At the DD-RSH-CAM level, Ga5Al3N8 [#156] shows a calculated lowest direct band-gap energy E_dir of 4.440 eV.
According to DFT-HSE06, Ca2Y2AgAuTe6 [#38] has a calculated lowest direct band-gap energy E_dir of 1.497 eV.
According to GW (G0W0 from r2SCAN), Na2Rb2SSe [#99] has a calculated lowest direct band-gap energy E_dir of 3.092 eV.
At the LC-ωPBE level, Zn3Se2Te [Imm2] (+3% biaxial strain in the (001) plane, other dimensions held) shows a calculated lowest direct band-gap energy E_dir of 6.347 eV.
At the DFT-PBEsol level, Rb2PbSe2O8 [#166] (on the lattice of K2PbSe2O8) shows a calculated lowest direct band-gap energy E_dir of 4.065 eV.
At the DFT-HSE06 level, Al5PSb4 [#160] (at 3 GPa) shows a calculated lowest direct band-gap energy E_dir of 1.014 eV.
According to optB88-vdW, ScYAl2N4 [#10] has a calculated lowest direct band-gap energy E_dir of 0.753 eV.
At the DFT-HSE06 level, Li2PtO3 (lithium platinate) [#12] (+0.75% uniaxial strain along [100]) shows a calculated lowest direct band-gap energy E_dir of 3.810 eV. As measured, unstrained Li2PtO3 (C2/m) has a band gap of 2.3 eV (UV-visible reflectance).
At the DFT-HSE06 level, Ba6HfO8 [#225] (at 1 GPa) shows a calculated lowest direct band-gap energy E_dir of 3.860 eV.
At the B3PW91 level, La4O4TeS [#65] (-0.8% biaxial strain in the (100) plane) shows a calculated lowest direct band-gap energy E_dir of 3.797 eV.
According to DFT-HSE06, BeZn5S4Te2 [#8] has a calculated lowest direct band-gap energy E_dir of 1.990 eV.
According to DFT-PBEsol, Cd2Pb2S3Te [#160] has a calculated lowest direct band-gap energy E_dir of 0.707 eV.